First-principles data

Boltzmann equation in r2SCAN+rVV10 gives Cd3Te2Se (Cc) (temperature: 300) an orientation-averaged phonon thermal conductivity at 300 K from r²SCAN Boltzmann transport calculations of 3.40 W/m·K, a lattice thermal conductivity along the least conductive direction at 300 K (BTE, r2SCAN) of 3.05 W/m·K, a ratio of κ_L in the most conductive direction to that in the least conductive at 300 K (Boltzmann transport, r²SCAN) of 1.19, a mean relative phonon linewidth at 300 K (BTE, r2SCAN) of 3.50 % and a Wigner coherence term as a fraction of the total lattice thermal conductivity at 300 K (r2SCAN, Boltzmann transport) of 4.45 %.
Boltzmann equation in r2SCAN gives Pd₆Ag₃Te (P2/m) (temperature: 300) (remark: without scattering by electrons; metallic, and in good metals electrons carry most of the heat; the lattice part leaves out scattering by electrons, so may be too high) an orientation-averaged phonon thermal conductivity at 300 K from r²SCAN Boltzmann transport calculations of 1.40 W/m·K, a lattice thermal conductivity along the least conductive direction at 300 K (BTE, r2SCAN) of 1.26 W/m·K and a ratio of κ_L in the most conductive direction to that in the least conductive at 300 K (Boltzmann transport, r²SCAN) of 1.18.
Boltzmann equation in r2SCAN gives BeAl₂S₄ (I4̄) (temperature: 300) an orientation-averaged phonon thermal conductivity at 300 K from r²SCAN Boltzmann transport calculations of 24.18 W/m·K, a lattice thermal conductivity along the least conductive direction at 300 K (BTE, r2SCAN) of 22.63 W/m·K, a ratio of κ_L in the most conductive direction to that in the least conductive at 300 K (Boltzmann transport, r²SCAN) of 1.21, a mean relative phonon linewidth at 300 K (BTE, r2SCAN) of 0.53 % and a Wigner coherence term as a fraction of the total lattice thermal conductivity at 300 K (r2SCAN, Boltzmann transport) of 0.28 %.
Boltzmann equation in r2SCAN predicts that HfSnO₄ (P2/c) (temperature: 300) has an orientation-averaged phonon thermal conductivity at 300 K from r²SCAN Boltzmann transport calculations of 16.01 W/m·K, a lattice thermal conductivity along the least conductive direction at 300 K (BTE, r2SCAN) of 13.01 W/m·K, a ratio of κ_L in the most conductive direction to that in the least conductive at 300 K (Boltzmann transport, r²SCAN) of 1.39, a mean phonon Γ/ω (r2SCAN, 300 K) of 1.1 % and a proportion of the phonon thermal conductivity due to interband tunnelling at 300 K in r2SCAN of 1.96 %.
Boltzmann equation in r2SCAN predicts that ScHfSbO₆ (P312) (temperature: 300, grain: 20) has an orientation-averaged phonon thermal conductivity at 300 K from r²SCAN Boltzmann transport calculations of 7.15 W/m·K, a lattice thermal conductivity along the least conductive direction at 300 K (BTE, r2SCAN) of 6.55 W/m·K, a ratio of κ_L in the most conductive direction to that in the least conductive at 300 K (Boltzmann transport, r²SCAN) of 1.14, a mean relative phonon linewidth at 300 K (BTE, r2SCAN) of 1.54 %, a Wigner coherence term as a fraction of the total lattice thermal conductivity at 300 K (r2SCAN, Boltzmann transport) of 3.56 % and an average lattice thermal conductivity at 300 K for a grain size of 20 nm (r2SCAN) of 2.99 W/m·K.
Boltzmann equation in r2SCAN predicts that Mg₄CdSe₅ (I4̄) (temperature: 300) has an orientation-averaged phonon thermal conductivity at 300 K from r²SCAN Boltzmann transport calculations of 7.94 W/m·K, a minimum over directions of the r2SCAN lattice thermal conductivity (LTC) at 300 K of 7.30 W/m·K, a κ_ph anisotropy (most conductive over least conductive direction) at T = 300 K in r2SCAN of 1.13, a mean phonon Γ/ω (r2SCAN, 300 K) of 0.8 % and a Wigner coherence term as a fraction of the total lattice thermal conductivity at 300 K (r2SCAN, Boltzmann transport) of 1.18 %.
Boltzmann equation in r2SCAN predicts that CaFeO2 (P-421m) (temperature: 300) (remark: without scattering by spins) has an orientation-averaged phonon thermal conductivity at 300 K from r²SCAN Boltzmann transport calculations of 6.98 W/m·K, a lattice thermal conductivity along the least conductive direction at 300 K (BTE, r2SCAN) of 4.88 W/m·K and a ratio of κ_L in the most conductive direction to that in the least conductive at 300 K (Boltzmann transport, r²SCAN) of 1.64.
Boltzmann equation in r2SCAN+rVV10 predicts that Y₃ScO₆ (R3) (temperature: 300) has an orientation-averaged phonon thermal conductivity at 300 K from r²SCAN Boltzmann transport calculations of 9.56 W/m·K, a lattice thermal conductivity along the least conductive direction at 300 K (BTE, r2SCAN) of 8.74 W/m·K, a ratio of κ_L in the most conductive direction to that in the least conductive at 300 K (Boltzmann transport, r²SCAN) of 1.14, a mean relative phonon linewidth at 300 K (BTE, r2SCAN) of 1.70 % and a Wigner coherence term as a fraction of the total lattice thermal conductivity at 300 K (r2SCAN, Boltzmann transport) of 3.00 %.
Boltzmann equation in r2SCAN+rVV10 predicts that Mg2CdZnSe4 (I-42m) (temperature: 300) has an orientation-averaged phonon thermal conductivity at 300 K from r²SCAN Boltzmann transport calculations of 7.19 W/m·K, a lattice thermal conductivity along the least conductive direction at 300 K (BTE, r2SCAN) of 6.29 W/m·K, a ratio of κ_L in the most conductive direction to that in the least conductive at 300 K (Boltzmann transport, r²SCAN) of 1.21 and a r2SCAN+vdW average phonon linewidth-to-frequency ratio at 300 K of 0.9 %.
Boltzmann equation in r2SCAN gives Al₂WO₆ (P4₂/mnm) (temperature: 300) an orientation-averaged phonon thermal conductivity at 300 K from r²SCAN Boltzmann transport calculations of 13.84 W/m·K, a lattice thermal conductivity along the least conductive direction at 300 K (BTE, r2SCAN) of 12.35 W/m·K, a ratio of κ_L in the most conductive direction to that in the least conductive at 300 K (Boltzmann transport, r²SCAN) of 1.18, a mean phonon Γ/ω (r2SCAN, 300 K) of 1.5 % and a Wigner coherence term as a fraction of the total lattice thermal conductivity at 300 K (r2SCAN, Boltzmann transport) of 4.24 %.
Boltzmann equation in r2SCAN predicts that Cu3Ga3SnSe8 (P-4) (temperature: 300) has an orientation-averaged phonon thermal conductivity at 300 K from r²SCAN Boltzmann transport calculations of 5.24 W/m·K, a minimum over directions of the r2SCAN lattice thermal conductivity (LTC) at 300 K of 5.10 W/m·K, a κ_ph anisotropy (most conductive over least conductive direction) at T = 300 K in r2SCAN of 1.04, a mean phonon Γ/ω (r2SCAN, 300 K) of 1.5 % and a Wigner coherence term as a fraction of the total lattice thermal conductivity at 300 K (r2SCAN, Boltzmann transport) of 2.08 %.
Boltzmann equation in r2SCAN gives Hf₃SnO₈ (P1̄) (temperature: 300) an orientation-averaged phonon thermal conductivity at 300 K from r²SCAN Boltzmann transport calculations of 6.13 W/m·K, a minimum over directions of the r2SCAN lattice thermal conductivity (LTC) at 300 K of 5.40 W/m·K, a κ_ph anisotropy (most conductive over least conductive direction) at T = 300 K in r2SCAN of 1.24, a mean phonon Γ/ω (r2SCAN, 300 K) of 2.0 % and a Wigner coherence term as a fraction of the total lattice thermal conductivity at 300 K (r2SCAN, Boltzmann transport) of 10.00 %.
Boltzmann equation in r2SCAN gives CuGaTeSe (Pmm2) (temperature: 300) (remark: without scattering by electrons) an orientation-averaged phonon thermal conductivity at 300 K from r²SCAN Boltzmann transport calculations of 9.48 W/m·K, a lattice thermal conductivity along the least conductive direction at 300 K (BTE, r2SCAN) of 7.95 W/m·K and a ratio of κ_L in the most conductive direction to that in the least conductive at 300 K (Boltzmann transport, r²SCAN) of 1.30.
Boltzmann equation in r2SCAN predicts that Ga₂AlN₃ (Cmc2₁) (temperature: 300, grain: 20) has an orientation-averaged phonon thermal conductivity at 300 K from r²SCAN Boltzmann transport calculations of 119.52 W/m·K, a lattice thermal conductivity along the least conductive direction at 300 K (BTE, r2SCAN) of 112.79 W/m·K, a ratio of κ_L in the most conductive direction to that in the least conductive at 300 K (Boltzmann transport, r²SCAN) of 1.11, a mean relative phonon linewidth at 300 K (BTE, r2SCAN) of 0.32 %, a Wigner coherence term as a fraction of the total lattice thermal conductivity at 300 K (r2SCAN, Boltzmann transport) of 0.10 % and an average lattice thermal conductivity at 300 K for a grain size of 20 nm (r2SCAN) of 9.99 W/m·K.
Boltzmann equation in r2SCAN+rVV10 gives InGeTe3 (R-3) (temperature: 300) an orientation-averaged phonon thermal conductivity at 300 K from r²SCAN Boltzmann transport calculations of 1.72 W/m·K, a lattice thermal conductivity along the least conductive direction at 300 K (BTE, r2SCAN) of 0.70 W/m·K, a ratio of κ_L in the most conductive direction to that in the least conductive at 300 K (Boltzmann transport, r²SCAN) of 3.19, a r2SCAN+vdW average phonon linewidth-to-frequency ratio at 300 K of 2.6 % and a wave-like tunneling fraction of the lattice thermal conductivity at 300 K from r2SCAN with van der Waals corrections of 5.98 %. Experiment gives InGeTe3 (R-3) a thermal conductivity of 0.75 W/(m K) (polycrystal, 95% dense, 295 K, laser flash).
Boltzmann equation in r2SCAN+rVV10 predicts that ScInS3 (R3m) (temperature: 300) has an orientation-averaged phonon thermal conductivity at 300 K from r²SCAN Boltzmann transport calculations of 9.96 W/m·K, a smallest principal value of the lattice thermal conductivity tensor at 300 K from r²SCAN with van der Waals interactions of 2.15 W/m·K, a ratio of κ_L in the most conductive direction to that in the least conductive at 300 K (Boltzmann transport, r²SCAN) of 6.46, a r2SCAN+vdW average phonon linewidth-to-frequency ratio at 300 K of 1.2 % and a Wigner coherence term as a fraction of the total lattice thermal conductivity at 300 K (r2SCAN, Boltzmann transport) of 0.70 %.
Boltzmann equation in r2SCAN gives CuBeGaSe₃ (C222₁) (temperature: 300) an orientation-averaged phonon thermal conductivity at 300 K from r²SCAN Boltzmann transport calculations of 10.00 W/m·K, a lattice thermal conductivity along the least conductive direction at 300 K (BTE, r2SCAN) of 9.07 W/m·K, a ratio of κ_L in the most conductive direction to that in the least conductive at 300 K (Boltzmann transport, r²SCAN) of 1.17, a mean relative phonon linewidth at 300 K (BTE, r2SCAN) of 1.18 % and a Wigner coherence term as a fraction of the total lattice thermal conductivity at 300 K (r2SCAN, Boltzmann transport) of 1.29 %.
Boltzmann equation in r2SCAN+rVV10 gives Cu₂HgSiTe₂Se₂ (Fmm2) (temperature: 300) an orientation-averaged phonon thermal conductivity at 300 K from r²SCAN Boltzmann transport calculations of 0.96 W/m·K, a lattice thermal conductivity along the least conductive direction at 300 K (BTE, r2SCAN) of 0.83 W/m·K, a ratio of κ_L in the most conductive direction to that in the least conductive at 300 K (Boltzmann transport, r²SCAN) of 1.26, a r2SCAN+vdW average phonon linewidth-to-frequency ratio at 300 K of 4.5 % and a wave-like tunneling fraction of the lattice thermal conductivity at 300 K from r2SCAN with van der Waals corrections of 10.48 %.
Boltzmann equation in r2SCAN predicts that CsSn2(AsO4)3 (R-3) (temperature: 300) has an orientation-averaged phonon thermal conductivity at 300 K from r²SCAN Boltzmann transport calculations of 1.83 W/m·K, a mean relative phonon linewidth at 300 K (BTE, r2SCAN) of 2.80 % and a Wigner coherence term as a fraction of the total lattice thermal conductivity at 300 K (r2SCAN, Boltzmann transport) of 25.00 %.
Boltzmann equation in r2SCAN gives CuIn3Se5 (C2221) (temperature: 300) an orientation-averaged phonon thermal conductivity at 300 K from r²SCAN Boltzmann transport calculations of 3.31 W/m·K, a minimum over directions of the r2SCAN lattice thermal conductivity (LTC) at 300 K of 2.77 W/m·K, a ratio of κ_L in the most conductive direction to that in the least conductive at 300 K (Boltzmann transport, r²SCAN) of 1.32, a mean relative phonon linewidth at 300 K (BTE, r2SCAN) of 1.92 % and a Wigner coherence term as a fraction of the total lattice thermal conductivity at 300 K (r2SCAN, Boltzmann transport) of 3.71 %.
Boltzmann equation in r2SCAN predicts that CuGa₃P₂Se₂ (Fmm2) (temperature: 300) has an orientation-averaged phonon thermal conductivity at 300 K from r²SCAN Boltzmann transport calculations of 13.45 W/m·K, a lattice thermal conductivity along the least conductive direction at 300 K (BTE, r2SCAN) of 11.81 W/m·K, a ratio of κ_L in the most conductive direction to that in the least conductive at 300 K (Boltzmann transport, r²SCAN) of 1.29, a mean relative phonon linewidth at 300 K (BTE, r2SCAN) of 0.90 % and a Wigner coherence term as a fraction of the total lattice thermal conductivity at 300 K (r2SCAN, Boltzmann transport) of 1.00 %.
Boltzmann equation in r2SCAN gives CdSiAsP (I2₁2₁2₁) an orientation-averaged phonon thermal conductivity at 300 K from r²SCAN Boltzmann transport calculations of 8.79 W/m·K, a lattice thermal conductivity along the least conductive direction at 300 K (BTE, r2SCAN) of 8.37 W/m·K, a ratio of κ_L in the most conductive direction to that in the least conductive at 300 K (Boltzmann transport, r²SCAN) of 1.10, a mean relative phonon linewidth at 300 K (BTE, r2SCAN) of 1.00 % and a Wigner coherence term as a fraction of the total lattice thermal conductivity at 300 K (r2SCAN, Boltzmann transport) of 1.00 %.
Boltzmann equation in r2SCAN predicts that ZnSiAsP (Cc) (temperature: 300) has an orientation-averaged phonon thermal conductivity at 300 K from r²SCAN Boltzmann transport calculations of 22.59 W/m·K, a lattice thermal conductivity along the least conductive direction at 300 K (BTE, r2SCAN) of 21.08 W/m·K, a ratio of κ_L in the most conductive direction to that in the least conductive at 300 K (Boltzmann transport, r²SCAN) of 1.14, a mean phonon Γ/ω (r2SCAN, 300 K) of 0.7 % and a Wigner coherence term as a fraction of the total lattice thermal conductivity at 300 K (r2SCAN, Boltzmann transport) of 0.30 %.
Boltzmann equation in r2SCAN+rVV10 predicts that ZnSnAsP (Cc) (temperature: 300) has an orientation-averaged phonon thermal conductivity at 300 K from r²SCAN Boltzmann transport calculations of 22.93 W/m·K, a lattice thermal conductivity along the least conductive direction at 300 K (BTE, r2SCAN) of 21.25 W/m·K, a ratio of κ_L in the most conductive direction to that in the least conductive at 300 K (Boltzmann transport, r²SCAN) of 1.18, a r2SCAN+vdW average phonon linewidth-to-frequency ratio at 300 K of 0.9 % and a Wigner coherence term as a fraction of the total lattice thermal conductivity at 300 K (r2SCAN, Boltzmann transport) of 0.39 %. In the lab, ZnSnAsP (alloy, I-42d) shows a thermal conductivity of 2.3 W/(m K) (300 K, flash thermal diffusivity).
Boltzmann equation in r2SCAN+rVV10 predicts that Sr5As2P6 (C2/m) (temperature: 300) has an orientation-averaged phonon thermal conductivity at 300 K from r²SCAN Boltzmann transport calculations of 3.69 W/m·K, a lattice thermal conductivity along the least conductive direction at 300 K (BTE, r2SCAN) of 3.20 W/m·K, a ratio of κ_L in the most conductive direction to that in the least conductive at 300 K (Boltzmann transport, r²SCAN) of 1.30, a mean relative phonon linewidth at 300 K (BTE, r2SCAN) of 1.37 % and a Wigner coherence term as a fraction of the total lattice thermal conductivity at 300 K (r2SCAN, Boltzmann transport) of 3.97 %.
Boltzmann equation in r2SCAN predicts that ScInTe₃ (Pnma) (temperature: 300, grain: 20) has an orientation-averaged phonon thermal conductivity at 300 K from r²SCAN Boltzmann transport calculations of 1.72 W/m·K, a lattice thermal conductivity along the least conductive direction at 300 K (BTE, r2SCAN) of 0.80 W/m·K, a ratio of κ_L in the most conductive direction to that in the least conductive at 300 K (Boltzmann transport, r²SCAN) of 4.30, a mean relative phonon linewidth at 300 K (BTE, r2SCAN) of 2.66 %, a Wigner coherence term as a fraction of the total lattice thermal conductivity at 300 K (r2SCAN, Boltzmann transport) of 5.83 % and an average lattice thermal conductivity at 300 K for a grain size of 20 nm (r2SCAN) of 0.761 W/m·K.
Boltzmann equation in r2SCAN predicts that Mg₂GaPN₄ (Pc) (temperature: 300) has an orientation-averaged phonon thermal conductivity at 300 K from r²SCAN Boltzmann transport calculations of 40.91 W/m·K, a lattice thermal conductivity along the least conductive direction at 300 K (BTE, r2SCAN) of 37.95 W/m·K, a ratio of κ_L in the most conductive direction to that in the least conductive at 300 K (Boltzmann transport, r²SCAN) of 1.15, a mean relative phonon linewidth at 300 K (BTE, r2SCAN) of 0.56 % and a Wigner coherence term as a fraction of the total lattice thermal conductivity at 300 K (r2SCAN, Boltzmann transport) of 0.48 %.
Boltzmann equation in r2SCAN predicts that CuBe2GaTe4 (I-4) (temperature: 300) has an orientation-averaged phonon thermal conductivity at 300 K from r²SCAN Boltzmann transport calculations of 17.75 W/m·K, a minimum over directions of the r2SCAN lattice thermal conductivity (LTC) at 300 K of 16.9 W/m·K, a ratio of κ_L in the most conductive direction to that in the least conductive at 300 K (Boltzmann transport, r²SCAN) of 1.07, a mean relative phonon linewidth at 300 K (BTE, r2SCAN) of 0.70 % and a Wigner coherence term as a fraction of the total lattice thermal conductivity at 300 K (r2SCAN, Boltzmann transport) of 0.29 %.
Boltzmann equation in r2SCAN predicts that Mg₄TeSe₂S (Pmn2₁) (temperature: 300) has an orientation-averaged phonon thermal conductivity at 300 K from r²SCAN Boltzmann transport calculations of 7.82 W/m·K, a lattice thermal conductivity along the least conductive direction at 300 K (BTE, r2SCAN) of 6.99 W/m·K, a ratio of κ_L in the most conductive direction to that in the least conductive at 300 K (Boltzmann transport, r²SCAN) of 1.23, a mean relative phonon linewidth at 300 K (BTE, r2SCAN) of 0.90 % and a Wigner coherence term as a fraction of the total lattice thermal conductivity at 300 K (r2SCAN, Boltzmann transport) of 1.36 %.
Boltzmann equation in r2SCAN gives MgFeTi₄O₁₀ (Amm2) (temperature: 300) (remark: without scattering by spins) an orientation-averaged phonon thermal conductivity at 300 K from r²SCAN Boltzmann transport calculations of 6.81 W/m·K, a lattice thermal conductivity along the least conductive direction at 300 K (BTE, r2SCAN) of 6.06 W/m·K and a ratio of κ_L in the most conductive direction to that in the least conductive at 300 K (Boltzmann transport, r²SCAN) of 1.26.
Boltzmann equation in r2SCAN predicts that CaPbTe₂ (R3̄m) (temperature: 300) has an orientation-averaged phonon thermal conductivity at 300 K from r²SCAN Boltzmann transport calculations of 1.38 W/m·K, a minimum over directions of the r2SCAN lattice thermal conductivity (LTC) at 300 K of 1.37 W/m·K, a κ_ph anisotropy (most conductive over least conductive direction) at T = 300 K in r2SCAN of 1.03, a mean phonon Γ/ω (r2SCAN, 300 K) of 3.3 % and a Wigner coherence term as a fraction of the total lattice thermal conductivity at 300 K (r2SCAN, Boltzmann transport) of 7.06 %.
Boltzmann equation in r2SCAN+rVV10 predicts that MgCdSe₂ (Pna2₁) (temperature: 300) has an orientation-averaged phonon thermal conductivity at 300 K from r²SCAN Boltzmann transport calculations of 4.19 W/m·K, a lattice thermal conductivity along the least conductive direction at 300 K (BTE, r2SCAN) of 3.86 W/m·K, a ratio of κ_L in the most conductive direction to that in the least conductive at 300 K (Boltzmann transport, r²SCAN) of 1.20, a mean relative phonon linewidth at 300 K (BTE, r2SCAN) of 1.20 % and a Wigner coherence term as a fraction of the total lattice thermal conductivity at 300 K (r2SCAN, Boltzmann transport) of 2.37 %.